DFT results

We ran revPBE on Ni₃Pd (C2/m, No. 12) (under uniaxial strain of +1.6% in the [001] direction) and found that its net magnetic moment μ is 0.60 μB/atom. Experiment gives unstrained Ni0.75Pd0.25 (alloy, Fm-3m) a saturation moment per atom of 0.59 μB.
We ran DFT-r2SCAN on Ni₂MgRb₃F₉ (P6₃/mmc, No. 194) and found that its net magnetic moment μ is 0.27 μB/atom.
We ran BLYP on W3Mo3Co7 (R3m) (on the lattice of Nb3Mo3Co7) and found that its net magnetic moment μ is 0.11 μB/atom.
When CuAg₆Co₅ (P3m1, No. 156) (-2.4% biaxial strain parallel to (10-10)) is calculated with DFT-PBE, the net magnetic moment μ is 0.72 μB/atom.
When VOF (P21/c) is calculated with DFT (LDA), the net magnetic moment μ is 0.67 μB/atom.
We ran PBE+U on NiFe₂F₆ (P4₂/mnm, No. 136) and found that its net magnetic moment μ is 0.00 μB/atom.
When B2 FeCo (Pm-3m) is calculated with SCAN, the net magnetic moment μ is 2.39 μB/atom. Measurements on it find a saturation moment per atom of 2.42 μB (magnetization).
We ran HSEsol on gamma′-tetracobalt nitride (keeping the Mn₄N lattice) and found that its net magnetic moment μ is 1.40 μB/atom.